Simulation summary

We ran GAM on Sb3Se2 in R-3m (-1.2% biaxial strain in the (0001) plane) and found that its electronic density of states near the Fermi level (within about 0.2 eV) is 0.787 states/eV per atom, its strain-induced change in total energy is 1.268 meV per atom and its mean in-plane stress σ_∥ (positive = tensile) is -0.563 GPa.
When CIn₂S in P4̄m2, no. 115 is calculated with DFT (PBEsol), the cell volume per atom is 20 Å3/atom.
When IrPtTaZn in I4̄m2, no. 119 is calculated with HSE06 hybrid DFT, the K_0 is 261 GPa.
We ran DFT (PBEsol) on TiW in Cmmm and found that its λ is 0.872 and its electronic mean free path at room temperature is 2.986 nm.
We ran DFT (PBEsol) on B3AlP2As2 in R3m (remark: without LO-TO splitting) and found that its highest Γ-point phonon frequency is 727 cm⁻¹.
We ran r2SCAN meta-GGA on CaCuGe in P4/nmm, no. 129 and found that its cell volume per atom is 20 Å3/atom. In the lab, CaCuGe (Pna21) shows a volume of 19.46 Å³/atom (diffraction).
When AlGaMgSSeTe₂ in P1, no. 1 (ε_biax = +0.5% in the (010) plane) is calculated with r2SCAN meta-GGA, the static dielectric constant κ is 9.
We ran r²SCAN+D3(BJ) on Al₄GaN₄P in P1, no. 1 (remark: doubtful) and found that its hole conductivity effective mass (directional harmonic mean) is 1.242 m0.
When CaGa₂S₃Se in P1, no. 1 is calculated with HSE06 hybrid DFT, the formation enthalpy is -1.2 eV atom⁻¹.
We ran DFT (PBEsol) on CsF₈RbSb₂ in C2, no. 5 and found that its lowest optical phonon frequency at Γ (imaginary shown as negative) is 16.06 cm⁻¹, its one-third of the trace of the high-frequency dielectric tensor is 2.439 and its orientationally averaged refractive index in the long-wavelength limit is 1.562.
When CGe₂N₄ in Aea2, no. 41 (lattice parameters set to Si₂CN₄ values) is calculated with RS-DDH, the calculated minimum direct band gap is 6.317 eV.
When CsSe₄TlY₂ in P6̄m2, no. 187 is calculated with HSE06 hybrid DFT, the calculated E_gap is 2.3 eV.
We ran PET-OMAD-S (machine-learned potential) on Ti4Pt4SnSi3 in I-42m and found that its K_0 is 162 GPa.
When CaMg₃ in P6₃/mmc, no. 194 is calculated with vdW-DF-cx, the electronic density of states near the Fermi level (within about 0.2 eV) is 0.623 states/eV per atom.
We ran HSE06 hybrid DFT on Mg₃O₄Zn in P6̄m2, no. 187 and found that its unit-cell parameter a is 3.482 Å, its c lattice constant is 8.459 Å, its mass density is 3.782 g/cc and its mean nearest-neighbour distance is 2.010 Å.
We ran MACE-MPA-0+D3(BJ) (machine-learned potential) on silver metaborate (AgBO₂) in C2/c, no. 15 (remark: without LO-TO splitting) and found that its highest Γ-point phonon frequency is 1070 cm⁻¹.
When BeS₄Te₂Zn₅ in Cm, no. 8 is calculated with OFR2 (remark: doubtful: it includes the strain energy of another functional's geometry), the formation enthalpy is -0.7 eV atom⁻¹.
When LiPtScSn in F4̄3m, no. 216 (ε_biax = +1% in the (001) plane) is calculated with TPSS, the cell volume per atom is 17 Å3/atom.
When HfSn2S5Se in Cm is calculated with r²SCAN+D3(BJ) (remark: without LO-TO splitting), the highest Γ-point phonon frequency is 333 cm⁻¹.
We ran DFT (PBEsol) on InRe in P6/mmm, no. 191 and found that its lowest optical phonon frequency at Γ (imaginary shown as negative) is 51.87 cm⁻¹.
When MgTl2Se4 in R-3m is calculated with r²SCAN+D3(BJ), the cell volume per atom is 28 Å3/atom.
When Cl₆Cs₂IrNa in Fm3̄m, no. 225 (under uniaxial strain of -0.8% in the [110] direction) is calculated with r2SCAN meta-GGA, the strain-induced change in total energy is 0.193 meV per atom and the uniaxial tensile stress (negative in compression) is -0.285 GPa.
We ran DFT-LDA on Li₃NaTe₂ in P4̄m2, no. 115 and found that its lowest optical phonon frequency at Γ (imaginary shown as negative) is 67.52 cm⁻¹.
We ran DFT (PBEsol) on GaO₈V₃ in Cm, no. 8 (remark: without LO-TO splitting) and found that its highest Γ-point phonon frequency is 928 cm⁻¹.